revPBE run on α-cobalt in P63/mmc, No. 194 (remark: doubtful) finished: average electron speed at the Fermi level = 3.267 10⁵ m/s
PBE run on CoFe2 in Fmmm, No. 69, (001) biaxial strain, ε = -3% finished: average electron speed at the Fermi level = 3.985 10⁵ m/s, electron spin polarization in an energy window around E_F = -34.01 %, largest local spin magnetic moment μ_spin = 2.518 μB, elastic strain energy = 26.80 meV/atom, average in-plane stress (tensile positive) = -13.20 GPa
PBEsol run on alpha-nickel(II) sulfide, +2% [1-100] uniaxial strain (remark: doubtful) finished: average electron speed at the Fermi level = 3.494 10⁵ m/s
PBEsol run on L12 Cu3Pt (remark: doubtful) finished: average electron speed at the Fermi level = 5.143 10⁵ m/s
PBEsol run on titanium nitride in P63/mmc, No. 194 (remark: doubtful) finished: average electron speed at the Fermi level = 3.861 10⁵ m/s
LAK run on CsCl-type AgCd (remark: doubtful) finished: average electron speed at the Fermi level = 14.69 10⁵ m/s
PBE run on manganese telluride in P63/mmc, No. 194 finished: average electron speed at the Fermi level = 3.415 10⁵ m/s, largest local spin magnetic moment μ_spin = 3.817 μB [observed: ordered moment 4.62 μB (for Mn, at 2 K, by neutron diffraction, on a single crystal)]
PBE run on δ-niobium nitride finished: average electron speed at the Fermi level = 8.641 10⁵ m/s
LDA run on NiAs-type titanium monotelluride in P63/mmc, No. 194 (remark: doubtful) finished: average electron speed at the Fermi level = 2.095 10⁵ m/s
PBEsol run on HfMgZr2 in Pmm2, No. 25, at 4 gigapascals (remark: doubtful) finished: average electron speed at the Fermi level = 2.119 10⁵ m/s
revTPSS run on AlNb in Cmmm, No. 65 (remark: doubtful) finished: average electron speed at the Fermi level = 5.465 10⁵ m/s
LAK run on GaAl in Pm-3m (remark: doubtful) finished: average electron speed at the Fermi level = 15.68 10⁵ m/s
PBE run on L12 Ni3Pt in Pm-3m, No. 221 (remark: doubtful) finished: average electron speed at the Fermi level = 2.324 10⁵ m/s
PBEsol run on rock-salt germanium carbide finished: average electron speed at the Fermi level = 6.953 10⁵ m/s, relative energy E_rel (reference: Cm structure) = 449.8 meV/atom
LDA run on HgTi3 in Pm-3m, No. 221 (remark: doubtful) finished: average electron speed at the Fermi level = 2.532 10⁵ m/s
LAK run on BaP2 in P6/mmm (remark: doubtful) finished: average electron speed at the Fermi level = 4.896 10⁵ m/s
optB88-vdW run on B2 AlRh in Pm-3m, on the lattice of FeRh finished: average electron speed at the Fermi level = 4.822 10⁵ m/s, shear modulus (VRH average) = 86.75 GPa, modulus of elasticity (Hill average) = 227.0 GPa, c11 = 286.7 GPa, c12 = 152.3 GPa, c44 = 102.9 GPa
PBEsol run on In3Lu in Pm-3m, No. 221, (001) biaxial strain, ε = -3.6% (remark: doubtful) finished: average electron speed at the Fermi level = 6.684 10⁵ m/s
PBE run on hexagonal close-packed lanthanum (remark: doubtful) finished: average electron speed at the Fermi level = 3.325 10⁵ m/s
PW91 run on beta-CuPd finished: average electron speed at the Fermi level = 4.021 10⁵ m/s, shear modulus (VRH average) = 41.87 GPa, modulus of elasticity (Hill average) = 115.2 GPa
rSCAN run on AlMg in Fd-3m, No. 227 finished: average electron speed at the Fermi level = 10.35 10⁵ m/s
PBEsol run on MnNiPdPt in Pmmm, No. 47 (remark: doubtful) finished: average electron speed at the Fermi level = 3.025 10⁵ m/s
PBE run on L12 Pd3Fe in Pm-3m finished: average electron speed at the Fermi level = 2.739 10⁵ m/s, electron spin polarization in an energy window around E_F = -50.46 %, largest local spin magnetic moment μ_spin = 3.292 μB [observed: ordered moment 3 μB (Cu3Au (L1_2) type, ordered, for Fe, extrapolated to 0 K, neutron diffraction and magnetization)]
PBE run on BiCeCu in F-43m, No. 216, using the CePdBi cell parameters finished: average electron speed at the Fermi level = 0.852 10⁵ m/s, electron spin polarization in an energy window around E_F = 71.36 %, largest local spin magnetic moment μ_spin = 0.767 μB